When Hg₈MnO in C2/m is calculated with DFT (PBEsol), the cell volume per atom is 21.2 Å³/atom.

We ran r2SCAN meta-GGA on Y2Te4O11 in C2/c and found that its net magnetization is 0.00 μ_B/atom.

We ran r2SCAN+U on VCoO₄ in Imma (treated as non-magnetic) and found that its cell volume per atom is 9.4 Å³/atom.

When FeCoAgBa₃O₈ in Cm is calculated with r2SCAN+U (remark: the magnetic order is undecided), the net magnetization is 0.57 μ_B/atom.

We ran r2SCAN+rVV10 on MgCu₂O₄ in R3̄m and found that its ΔE_f is -1.17 eV atom⁻¹.

When Cm₃BO₆ in Cmc2₁ is calculated with r2SCAN+rVV10, the ΔE_f is -3.33 eV atom⁻¹.

We ran DFT (PBEsol) on MgNiSb in P4/nmm and found that its ρ_calc is 6.29 g/cm^3 and its electronic DOS g(E_F) is 0.44 per eV per atom.

When CoCd₄I₁₀ in I4̄ is calculated with r2SCAN+U (remark: the magnetic order is undecided), the net magnetization is 0.20 μ_B/atom.

When FeAs2 in Pnnm is calculated with r2SCAN+rVV10, the net magnetization is 0.00 μ_B/atom.

When Li5Ni3N3 in P-62m is calculated with r2SCAN meta-GGA, the B_0 is 83 GPa.

When CuKSe in Cmcm is calculated with r2SCAN+rVV10, the computed band gap E_g is 1.98 eV.

We ran r2SCAN meta-GGA on rhombohedral beta-copper thiocyanate and found that its ΔE_f is 0.14 eV atom⁻¹.

When Ru₂ScSi₂ in Pbcm is calculated with r2SCAN meta-GGA, the ρ_calc is 6.89 g/cm^3, the cohesive energy (E_coh) is 6.05 eV atom⁻¹ and the electronic DOS g(E_F) is 0.11 per eV per atom.

When lithium metathioborate (LiBS₂) in Pna2₁ is calculated with r2SCAN meta-GGA, the ΔE_f is -0.90 eV atom⁻¹.

We ran r2SCAN+D4 on AlCl3 in C2/m and found that its cell volume per atom is 22.4 Å³/atom. Experiment gives it a volume of 22.09 Å³/atom (diffraction).

When PbPd₂La₂ in P4/mbm is calculated with r2SCAN meta-GGA, the net magnetization is 0.00 μ_B/atom.